DFT results

| crystal | symmetry | functional | elastic shear modulus [GPa] | modulus of elasticity [GPa] | Poisson's ratio (μ) | ρ [g/cm³] | bulk modulus (K) [GPa] | AU | experimental value |
|---|---|---|---|---|---|---|---|---|---|
| Cr2P4O13 | P21/c | r2SCAN+U | 57.8 | 136 | 0.18 | 3.19 | 68.9 | 0.57 | - |
| ordered Ta₀.₅Nb₀.₅B₂ | Immm | r2SCAN | 213 | 520 | 0.22 | 9.57 | 306 | 0.24 | - |
| intermetallic HfTiMoPt | F-43m | r2SCAN | 89.2 | 232 | 0.30 | 12.9 | 196 | 0.20 | - |
| AgCu2SnSe4 | I-42m | r2SCAN | 17.1 | 46.9 | 0.37 | 5.82 | 61.9 | 0.96 | - |
| β-Sb₂Te₃ | - | r2SCAN+rVV10 | 20.1 | 52.4 | 0.31 | 6.55 | 44.8 | 11 | Sb2Te3 (R-3m): shear modulus = 18 GPa (polycrystal, 300 K, resonant ultrasound), Young's modulus = 45 GPa (polycrystal, 300 K, resonant ultrasound), bulk modulus = 40 GPa (equation of state with B' = 4.0); Sb2Te3 (trigonal, R-3m): density = 6.47 g/cm³ |
| strontium cerium iridium oxide Sr₂CeIrO₆ | P2₁/c | r2SCAN | 53.7 | 144 | 0.34 | 7.10 | 151 | 0.64 | - |
| LaMg4Ag5 | P4/mmm | r2SCAN | 26.9 | 70.9 | 0.32 | 6.54 | 64.8 | 2.1 | - |
| C₂₀H₂₀Cl₂N₂O₄ | P-1 | r2SCAN+rVV10 | 5.1 | 13.8 | 0.34 | 1.53 | 14.4 | 3.7 | - |